Y3Sc2InN6 (space group P3m1) was studied in PBE, where its calculated widest gap in the density of states around E_F equals 0.494 eV and its calculated HOMO-LUMO gap equals 0.494 eV. Within PBE, cubic perovskite CsCdF3 (space group Pm-3m) is found to have a calculated widest gap in the density of states around E_F of 3.349 eV and a calculated HOMO-LUMO gap of 3.349 eV. Measurements on undoped GaSe (R3m) find a band gap of 2.0 eV. Within PBE+D3(BJ), Bi(Se) (site 2 of 2) in gamma-gallium monoselenide (space group R3m) (site fraction 1/14) is found to have a calculated widest gap in the density of states around E_F of 0.375 eV and a calculated HOMO-LUMO gap of 0.000 eV. When In0.5Al0.5P (zincblende random alloy, F-43m) is measured, the smallest direct gap is 2.6 eV (film, low-temperature optical absorption). Within WC, neutral Cu(i) in ordered In0.5Al0.5P (space group P-4m2) (32 atoms per supercell) is found to have a calculated widest gap in the density of states around E_F of 1.046 eV and a calculated HOMO-LUMO gap of 0.000 eV. In experiments on undoped SiO2 (quartz, P3121), the band gap is 9.0 eV (approximate). Within LDA, B(Si) in α-quartz silicon(IV) oxide (11.1% B doping) is found to have a calculated widest gap in the density of states around E_F of 5.290 eV and a calculated HOMO-LUMO gap of 0.000 eV. Within HSE06, ordered Zr0.25Ti0.75O2 (space group Cmmm) is found to have a calculated widest gap in the density of states around E_F of 3.584 eV and a calculated HOMO-LUMO gap of 3.584 eV. A neutral Ge vacancy (site 1 of 2) in HfZrGe2O8 (space group I-4) (24-atom cell) was studied in PBEsol, where its calculated widest gap in the density of states around E_F equals 3.446 eV and its calculated HOMO-LUMO gap equals 0.209 eV. ordered Zr0.5Ti0.5S2 (space group P-3m1) was studied in HSE06, where its calculated widest gap in the density of states around E_F equals 0.754 eV and its calculated HOMO-LUMO gap equals 0.754 eV. Within r²SCAN, Mn substituting for Y in YF3 (space group Pm-3m) (1 in 8) is found to have a calculated widest gap in the density of states around E_F of 2.771 eV and a calculated HOMO-LUMO gap of 0.000 eV. Within HSE06@PBE, ZnBi2SnO6 (space group R3) is found to have a calculated widest gap in the density of states around E_F of 4.255 eV and a calculated HOMO-LUMO gap of 4.255 eV. A neutral F interstitial in Li3Cl2Br (space group P3m1) (36-atom cell) was studied in HSE06, where its calculated widest gap in the density of states around E_F equals 5.564 eV and its calculated HOMO-LUMO gap equals 0.000 eV. When undoped MnSe (NaCl type, Fm-3m) is measured, the band gap is 2.5 eV. Within PBEsol, Te substituting for Se in MnSe (space group R-3m) (1 in 14) is found to have a calculated widest gap in the density of states around E_F of 0.283 eV and a calculated HOMO-LUMO gap of 0.283 eV. As measured, CsPb2Br5 (I4/mcm) has an optical gap of 3.26 eV (tetragonal, powder, UV-visible absorption spectroscopy). tetragonal CsPb2Br5 (space group I4/mcm) was studied in HSE06, where its calculated widest gap in the density of states around E_F equals 4.045 eV and its calculated HOMO-LUMO gap equals 4.045 eV. Within HSE03, neutral V(Hf) (site 2 of 2) in SnZrHf2O8 (space group Pmmm) (24 atoms per supercell) (remark: doubtful) is found to have a calculated widest gap in the density of states around E_F of 0.991 eV. Ag(Zn) (site 1 of 2) in ordered Mg0.5Zn0.5Te (space group R3m) (site fraction 1/8) was studied in PBE+D3(BJ), where its calculated widest gap in the density of states around E_F equals 1.213 eV and its calculated HOMO-LUMO gap equals 0.000 eV. Within PBE, Co(Fe) (6-fold site) in HfFe2BaO6 (space group R3) (site fraction 1/6) is found to have a calculated widest gap in the density of states around E_F of 0.238 eV and a calculated HOMO-LUMO gap of 0.000 eV. Within revPBE+D3(BJ), C(N) (next to 6 Al) in ordered Al0.75In0.25N (space group Pm-3m) (12.5% C doping) (remark: doubtful: the moment doesn't fit the electron count, so bands are partly filled on this k-mesh) is found to have a calculated widest gap in the density of states around E_F of 2.359 eV and a calculated HOMO-LUMO gap of 0.000 eV. Experiment gives undoped MgSb2O6 (P42/mnm) an optical gap of 4.05 eV (the middle of three measurements from 3.86 to 4.3 eV, at an unstated temperature). Within HSE06, N(O) (site 1 of 2) in magnesium antimonate (MgSb2O6) (space group P4_2/mnm) (site fraction 1/24) is found to have a calculated widest gap in the density of states around E_F of 3.233 eV, a calculated HOMO-LUMO gap of 3.233 eV, a net spin magnetic moment per cell of 1 μ_B and a largest atomic spin magnetic moment of 0.705 μ_B. Within HSE06@PBE, B(Si) (site 2 of 2) in ordered Hf0.5Zr0.5SiO4 (space group I-4m2) (site fraction 1/8) is found to have a calculated widest gap in the density of states around E_F of 5.677 eV, a calculated HOMO-LUMO gap of 0.924 eV, a net spin magnetic moment per cell of 1 μ_B and a largest atomic spin magnetic moment of 0.126 μ_B. Experimentally, MgZnO2 (alloy, P63mc) has a band gap of 4.5 eV (film). Within PBE, a neutral O vacancy (next to 1 Mg and 3 Zn) in MgZnO2 (space group Ima2) (32-atom cell) is found to have a calculated widest gap in the density of states around E_F of 1.502 eV and a calculated HOMO-LUMO gap of 1.502 eV. Within PBE, N(Se) (next to 3 Be and 1 Zn) in ZnBeSe2 (space group P3m1) (site fraction 1/18) is found to have a calculated widest gap in the density of states around E_F of 1.892 eV and a calculated HOMO-LUMO gap of 0.000 eV. Within r²SCAN, ordered LiCl0.5I0.5 (space group R-3m) is found to have a calculated widest gap in the density of states around E_F of 4.047 eV and a calculated HOMO-LUMO gap of 4.047 eV. AlScSe3 (space group P3m1) was studied in r2SCAN+D3(BJ), where its calculated widest gap in the density of states around E_F equals 1.774 eV and its calculated HOMO-LUMO gap equals 1.774 eV. When BaTiO3 (tetragonal, P4mm) is measured, the band gap is 3.2 eV (approximate). rhombohedral barium metatitanate was studied in HSE06, where its calculated widest gap in the density of states around E_F equals 3.750 eV and its calculated HOMO-LUMO gap equals 3.750 eV. ordered AlAs0.5Sb0.5 (space group P-4m2) was studied in revTPSS, where its calculated widest gap in the density of states around E_F equals 0.771 eV and its calculated HOMO-LUMO gap equals 0.771 eV. zinc aluminate spinel was studied in HSE06, where its calculated widest gap in the density of states around E_F equals 5.937 eV and its calculated HOMO-LUMO gap equals 5.937 eV. As measured, undoped BiNa3O4 (monoclinic, P2/c) has a band gap of 2.61 eV (powder). Sn(Bi) in BiNa3O4 (space group P2/c) (site fraction 1/4) was studied in HSE06, where its calculated widest gap in the density of states around E_F equals 1.812 eV, its calculated HOMO-LUMO gap equals 1.675 eV, its net spin magnetic moment per cell equals 1 μ_B and its largest atomic spin magnetic moment equals 0.424 μ_B. In the lab, SrHfO3 (Pm-3m) shows a band gap of 6.1 eV (cubic perovskite). Within PBE, cubic SrHfO3 (space group Pm-3m) is found to have a calculated widest gap in the density of states around E_F of 3.906 eV and a calculated HOMO-LUMO gap of 3.906 eV. When undoped BP (F-43m) is measured, the band gap is 2.1 eV (indirect). Within GFN1-xTB (tight binding), As(P) in boron monophosphide (BP) (space group I-4m2) (+1.6% biaxial strain in the (001) plane, 1/16 doping) is found to have a calculated widest gap in the density of states around E_F of 1.906 eV and a calculated HOMO-LUMO gap of 1.906 eV. Within r2SCAN+D4, ordered GaTe0.5S0.5 (space group P-6m2) ((0001) biaxial strain ε_∥ = +1.5%, ordered-cell indexing) is found to have a calculated widest gap in the density of states around E_F of 0.252 eV and a calculated HOMO-LUMO gap of 0.252 eV. Within r2SCAN+rVV10, ScInO3 (space group R3c) is found to have a calculated widest gap in the density of states around E_F of 3.507 eV and a calculated HOMO-LUMO gap of 3.507 eV. TiSnS3Se (space group P3m1) was studied in r2SCAN0, where its calculated widest gap in the density of states around E_F equals 1.631 eV and its calculated HOMO-LUMO gap equals 1.631 eV.